A (112̄0) slab of rhombohedral Sb (8.8 Å film) was studied in LDA, where its density of states within about 0.2 eV of the Fermi level equals 0.227 states/eV per atom.
Within GGA-PBE, a (112̄0) slab of Y₄CdAs₄S [R3m] (9.0 Å film) is found to have an ionization energy of 4.46 eV.
Within GGA-PBEsol, a (010) slab of SnGeSb₂Te₅ [Cm] (6.1 Å film) is found to have a mean distance to the nearest neighbour of 2.776 Å, a distance between the film's outermost nuclei of 3.730 Å and a shortest distance between two atoms of 2.678 Å.
lautite (CuAsS) [Pnma] was studied in GGA-PBE, where its volume equals 20.0 Å³/atom. Measurements on it find a volume of 19.35 Å³/atom (298 K, diffraction).
A (110) slab of MgLuLi₂ [Fm3̄m] (5.0 Å film) was studied in WC (remark: doubtful: it includes the strain energy of another functional's geometry), where its surface energy equals 0.75 J/m2.
Ni₃N [P6₃22] was studied in GGA-PBEsol, where its lattice constant a equals 4.549 Å and its lattice constant c equals 4.242 Å. Experimentally, it has a = 4.594, c = 4.325 Å (powder X-ray diffraction).
A neutral P vacancy in CaPd2P2 [I4/mmm] (25-atom cell, from the pure elements) was studied in r²SCAN, where its defect formation energy equals 1.81 eV.
Within rev-vdW-DF2, N substituting for S in TaMoSSe3 [P3m1] (1 in 4) is found to have a substitution energy of 1.95 eV.
Neutral Al on the Sb site in InAlSb₂ [P4̄m2] (32-atom cell) was studied in r²SCAN, where its mean outward shift of the defect site's first shell of neighbours equals -0.117 Å and its largest shift of a host atom equals 0.252 Å.
A (010) slab of MnFe₃ [Cmmm] (3.9 Å film) was studied in PW91 (remark: doubtful), where its density of states within about 0.2 eV of the Fermi level equals 0.970 states/eV per atom, its spin polarisation near the Fermi level equals -16.94 % and its largest spin moment on one atom equals 2.448 μB.
Within GGA-PBE, YTaO₄ [I4̄m2] is found to have an energy of formation of -3.20 eV/atom. In the lab, YTaO4 (M' monoclinic, P2/c) shows a formation enthalpy of -3.571 eV/atom (powder, 298 K, oxide melt solution calorimetry with literature oxide enthalpies).
Within PW91, MgNi₂O₃ [P3̄m1] is found to have a largest spin moment on one atom of 1.580 μB.